Computed values

Crystal, Space group, Method, Remark, Formation energy [eV atom⁻¹], lab value
BiAc2Li4Rb2Sb3, Cm, r2SCAN, -, -0.95, -
SnCuF6, P-31c, r2SCAN+rVV10, -, -2.38, -
Bi2NiSc, P4/nmm, r2SCAN, -, -0.34, -
PbCu8Ca4GeAs6, I-42m, PBEsol, -, -0.48, -
TaNbWMo, P4222, r2SCAN+SOC, -, -0.12, -
ordered NbS0.5Se0.5Te, P3m1, BEEF-vdW, -, -0.67, -
Ti5Cu4Al, P4/mmm, r2SCAN-L, doubtful: it includes the strain energy of another functional's geometry, -0.11, -
Rb5LiSbAs, R3m, PBEsol, -, -0.36, -
ordered Cu2ZnSi0.5Ge0.5S4, Amm2, r2SCAN, -, -0.63, -
CoRuZrHf, F-43m, MS0, -, -0.67, -
Al2NiFe, P4/mmm, SCAN+rVV10, -, -0.58, "AlFe0.5Ni0.5 (alloy, Pm-3m): formation enthalpy -89 kJ/mol (high-temperature direct synthesis calorimetry)"
InTiSc2, P4/mmm, RPA@r2SCAN, -, -0.21, -